First-principles data

Crystal & Symmetry & Case & Functional & Remark & Computed smallest valence-to-conduction band gap at the same k-point [eV] & experiment \\
\hline
PtYSb(110) surface & F-43m & d_slab = 9.2 Å & HSE06 & - & 0.224 & bulk PtYSb (F-43m): band gap 0.16 eV (high-temperature resistivity) \\
Ta2O5(100) surface & Cmmm & d_slab = 5.8 Å & HSE06@PBE & - & 4.677 & bulk Ta2O5 (Amm2): band gap 4.0 eV (powder, diffuse reflectance) \\
K2S & Fm-3m & (111) surface, 4.2 Å film & HSE06@PBE & - & 3.010 & - \\
Sn2S3Se & C2/m & sheet, 2 layers & PBE0 & - & 2.458 & - \\
CdZnSb3I & Cc & (010) surface, 5.0 Å film & PBE & - & 0.998 & - \\
Sb2Se3 & Pnma & - & LDA & - & 0.806 & smallest direct gap 1.17 eV (orthorhombic, 298 K) \\
Ga2TeSe & R3m & - & HSE06@PBE & - & 0.740 & GaTe0.5Se0.5 (alloy, monoclinic, C2/m): band gap 1.8 eV (nanostructure, photoluminescence) \\
Ga2NP & P3m1 & (11-20) surface, 5.3 Å film & WC & - & 1.218 & - \\
ZrSrO3(100) surface & Pnma & d_slab = 5.8 Å & PBEsol & - & 3.453 & - \\
Na4H3F & P4/mmm & - & LDA & - & 4.274 & - \\
SnTlRbF6(11-20) surface & P3m1 & d_slab = 12.4 Å & r²SCAN & - & 5.463 & - \\
α-GeSe & Pnma & sheet, 4 layers & HSE06@PBE & - & 1.333 & GeSe (Pnma): smallest direct gap 1.52 eV (nanostructure, 4 layers, diffuse reflectance) \\
NaCl-type SrTe(110) surface & - & d_slab = 11.9 Å & HSE06+D3(BJ) & - & 2.167 & bulk SrTe (Fm-3m): smallest direct gap 3.6 eV (optical spectroscopy) \\
C(111) surface & Fd-3m & 8.2 Å slab, dangling bonds saturated with H & PBE+D2 & - & 2.803 & bulk C (Fd-3m): smallest direct gap 7.3 eV (ultraviolet reflectance with Kramers-Kronig analysis) \\
In2PAs & R3m & (11-20) surface, 4.2 Å film & PBEsol+D3 & - & 1.959 & - \\
GeCSi6(010) surface & Cm & d_slab = 3.7 Å & r²SCAN & - & 0.981 & - \\
α-quartz SiO2(0001) surface & - & d_slab = 7.4 Å & HSE06@PBE & - & 5.455 & bulk SiO2 (P42/mnm): optical gap 8.75 eV (single crystal, 290 K, optical absorption threshold) \\
CuPt-ordered Ga2PAs(11-20) surface & - & d_slab = 8.0 Å & HSE06@PBE & - & 1.535 & GaP0.5As0.5 (alloy, F-43m): smallest direct gap 2.04 eV (polycrystal, 1e+17 carriers per cm³, 300 K, electroreflectance) \\
zinc-blende CuCl & F-43m & (110) surface, 13.4 Å film & HSEsol & doubtful: the cells may differ in a second way, such as a distortion that only some of them made, so their differences needn't come from the stated change & 2.496 & bulk CuCl (F-43m): band gap 3.4 eV (4 K) \\
Ca2NH & P-3m1 & - & LAK & - & 2.148 & - \\
InScYN3 & P3m1 & - & BLYP & - & 2.121 & - \\
ZnMg3O4(11-20) surface & R-3m & d_slab = 4.5 Å & HSE06+D3(BJ)-ATM & - & 2.020 & - \\
ZrHfO4(010) surface & Pmmn & d_slab = 7.1 Å & PBE0@PBE & - & 6.213 & - \\
Mg2AsCl & R3m & - & HSE06 & - & 0.654 & - \\